According to MACE-MPA-0 (machine-learned potential), B substituting for C (BC) (site 1 of 2) in Si3CGe2 (Cm) (1 in every 6 substituted) has a substitution energy E_sub of -0.3 eV. According to PBE, ordered WGe0.5Si1.5 (Cmmm) has a calculated bandgap energy of 0.0 eV. At the rev-vdW-DF2 level, PtK3O2 (100) (P42/mnm) (thickness t = 9.4 Å) shows an electron work function of 2.8 eV. At the MACE-MPA-0 (machine-learned potential) level, a neutral O vacancy (VO) (next to 3 Mg and 1 Zn) in ordered Mg0.5Zn0.5O (R3m) (28-atom supercell, referenced to the pure elements) shows a defect formation enthalpy ΔHf of 5.9 eV. At the LDA level, a sheet of 1T-HfSe2 (P-3m1) (1 layer) shows an EA of 5.3 eV. At the LDA level, MoTiC (P3m1) shows a density of states within about 0.2 eV of the Fermi energy of 0.648 states/eV per atom and a mean Fermi velocity ⟨vF⟩ of 2.011 10⁵ m/s. At the HSE06 level, a 2D sheet of Sn2GeS2Se4 (remark: doubtful) shows an E_vac − E_VBM of 6.3 eV. At the LDA level, TiCaN2 (I-42d) shows a ΔEf of -1.7 eV per atom. According to r²SCAN+rVV10, a neutral Zn vacancy in ZnO (P42/mnm) (under +3% of biaxial strain in the (001) plane, 32-atom cell) (remark: doubtful: the moment doesn't fit the electron count, so bands are partly filled on this k-mesh) has a net spin magnetization integrated over the cell of 1.586 μB and a largest local spin magnetic moment μ_spin of 0.275 μB. At the r2SCAN level, Ru2BaP2 (I4/mmm) (remark: doubtful: it includes the strain energy of another functional's geometry) shows a ΔEf of -1.1 eV per atom. According to HSE06@PBE, ordered In0.5Al0.5Sb (R3m) has a calculated min. direct gap of 0.775 eV. At the PBEsol level, a neutral Na vacancy (VNa) in ordered Na0.5Li0.5Ag3 (C2/m) (32-atom supercell, referenced to the pure elements) (remark: doubtful: it includes the strain energy of another functional's geometry) shows a defect formation enthalpy ΔHf of 1.4 eV. At the r2SCAN level, Fe substituting for Co in H4CoO2Cl2 (C2/m) (1 in 4) shows a cell parameter a of 7.343 Å, a unit-cell edge length b of 8.437 Å, a c lattice constant of 3.534 Å, an average distance from the impurity site to the 2 nearest atoms of 2.058 Å and a relative change in volume per atom of 0.363 %. According to WC, SnSi2O6 (C222) has a calculated bandgap energy of 3.3 eV. At the LDA level, the (001) surface of lautite (CuAsS) (thickness t = 5.4 Å) (remark: doubtful: it includes the strain energy of another functional's geometry) shows a surface formation energy of 1.1 J/m^2. According to PBE, NiFeB2 (100) (Pmn21) (thickness t = 7.7 Å) (remark: doubtful) has a surface formation energy of 3.0 J/m^2. At the PBEsol level, IrK4O4 (100) (I4/m) (thickness t = 15.6 Å) shows an average nearest-neighbor distance ⟨dNN⟩ of 2.218 Å, a film thickness t from the outermost nuclear positions of 15.63 Å and a minimum interatomic distance of 1.900 Å. According to r2SCAN, Al3Cu (010) (C2/m) (thickness t = 5.6 Å) has a surface formation energy of 1.1 J/m^2. According to MACE-MPA-0 (machine-learned potential), NbYO4 (P21) has a lowest optical-branch frequency at the BZ center (negative for an imaginary mode) of 95.25 cm⁻¹. At the PBEsol+D3(BJ) level, ordered Cs0.5K0.5 (101) (P4/mmm) (thickness t = 11.7 Å) shows an electron work function of 2.3 eV. According to PBE, TiHf3CN3 (Cm) has a density of states within about 0.4 eV of the Fermi energy of 0.302 states/eV per atom. According to rev-vdW-DF2, a 2D sheet of ordered Sn0.5Ge0.5Se (Pmc21) (3-layer) has an average nearest-neighbor distance ⟨dNN⟩ of 2.640 Å, a thickness between the outermost atoms of 14.10 Å and an average interlayer spacing of 5.626 Å. According to LDA+U, VZnF5 (C2/c) has a magnetization M of 0.3 μ_B/atom. According to PBEsol, Zn substituting for Li (ZnLi) in ordered Na0.5Li0.5NbO3 (R3) (1 in every 4 substituted) has a cell parameter a of 5.336 Å, a c lattice constant of 13.77 Å, an average distance from the impurity site to the 6 nearest atoms of 2.194 Å and a relative change in volume per atom of -0.395 %. According to r2SCAN, Al2NP (11-20) (P3m1) (thickness t = 7.0 Å) has an EA of 3.6 eV. At the PET-OMat-S (machine-learned potential) level, B4N3P (Cm) (remark: without LO-TO splitting) shows a maximum zone-center phonon frequency (no LO-TO splitting) of 1054 cm⁻¹. In experiments on SnO2 (P42/mnm), the electron affinity is 4.5 eV. According to LDA, rutile SnO2 (100) (P42/mnm) (thickness t = 4.8 Å) has an EA of 6.5 eV. According to PBE, the (11-20) surface of NbSiC2 (R3m) (4.8 Å film) has an electron work function of 4.3 eV. According to PET-OMat-S (machine-learned potential), a neutral Mg-on-Au antisite in Mg2AuCu3 (R-3m) (under -0.75% of biaxial strain in the (0001) plane ({111} on the underlying cubic axes), 24-atom cell, from the pure elements) has a defect formation enthalpy ΔHf of 0.8 eV. According to PBEsol+D3(BJ), AlIn2PAs2 (Cm) has a calculated min. direct gap of 0.399 eV. Experimentally, In0.8Ga0.2As (alloy, F-43m) has a highest zone-centre phonon of 250 cm⁻¹ (far-infrared reflectivity). According to PET-MAD-S 1.6+D3(BJ) (machine-learned potential), ordered In0.8Ga0.2As (Imm2) (remark: without LO-TO splitting) has a maximum zone-center phonon frequency (no LO-TO splitting) of 245 cm⁻¹. According to PBEsol, Sb substituting for Sn (SbSn) in SnGe6C (P3m1) (1 in every 4 substituted) has a density of states within about 0.4 eV of the Fermi energy of 0.134 states/eV per atom.